With DFT (PBEsol), we obtain for YP (space group Fm-3m) (remark: without LO-TO splitting) a highest Γ-point phonon frequency of 257 cm-1.
With SevenNet-0 (machine-learned potential), we obtain for BaSnNb₂O₆ (space group P4/mmm) (-2% equibiaxial strain in (001)) an average volume per atom of 13.7 Å³/atom.
Calculations on ordered Sn₀.₂₅Ge₀.₆₂₅Si₀.₁₂₅ (space group Aem2) with DFT (PBEsol) yield a crystal density of 5.190 g/cm³, a nearest-neighbor distance averaged over all atoms of 2.481 Å, a cell length a of 8.316 Å, a unit-cell parameter b of 8.279 Å and a length of lattice vector c of 11.69 Å.
Calculations on InMnO₃ (space group Pnma) with HSE06 hybrid DFT yield a max. atomic spin moment m_s of 3.415 μ_B. In the lab, InMnO3 (hexagonal manganite, P63cm) shows an ordered moment of 3.25 μB (for Mn, 1.5 K, neutron powder diffraction).
With PBE+D4, we obtain for zinc-blende CdS (space group F-43m) (+1% biaxial strain in the (001) plane) a calculated minimum direct band gap of 0.985 eV. When unstrained CdS (β, zincblende, F-43m) is measured, the band gap is 2.5 eV.
Calculations on ordered Hf₀.₅Zr₀.₅C (space group R-3m) (+3% equibiaxial strain in (0001)) with PET-MAD-S 1.6 (machine-learned potential) yield an E(ε) − E(0) of 32.07 meV per atom and an average in-plane stress (tensile positive) of 13.03 GPa.
Calculations on wurtzite SiGe (space group P63mc) (+2.4% biaxial strain in the (11-20) plane, other dimensions held) with DFT (PBEsol) (remark: without LO-TO splitting) yield a highest Γ-point phonon frequency of 392 cm-1. When Si0.5Ge0.5 (diamond-type random alloy, Fd-3m) is measured, the highest zone-centre phonon is 490 cm⁻¹ (film, 300 K, Raman scattering).
Calculations on CoPdSi₄ (space group P4/mmm) with DFT (PBEsol) yield a lowest optical-branch frequency at the BZ center (negative for an imaginary mode) of 145.8 cm-1.
Calculations on a sheet of ZrSnSe4 (+2.4% uniaxial strain in its plane, at right angles to a shortest lattice vector) with DFT (PBEsol) yield an electronic DOS in a window of about ±0.2 eV centered on the Fermi energy of 0.204 states/eV per atom.
Calculations on AgCu₂Ti₂ (space group R3m) with DFT (PBE) yield an electronic DOS in a window of about ±0.2 eV centered on the Fermi energy of 1.060 states/eV per atom, a ħω_p (directional average) of 4.402 eV, a basal-plane Drude plasma energy ħω_p of 4.698 eV, an intraband plasma energy for polarisation parallel to the c axis of 3.742 eV, a mean ρ_0 × λ over crystal directions of 9.198 10⁻¹⁶ Ω m² and a resistivity–mean free path product in the basal plane of 8.065 10⁻¹⁶ Ω m².
Calculations on CaZn₂Si₂ (space group P4/nmm) with LDA (VWN) yield an electronic DOS in a window of about ±0.2 eV centered on the Fermi energy of 0.208 states/eV per atom.
With DFT (PBEsol), we obtain for VWN₂ (space group Amm2) ([001] axis strained uniaxially by -1.5%) a d_max from N to its first coordination shell of 2.137 Å and a ⟨ε_⊥⟩ of 0.300 %.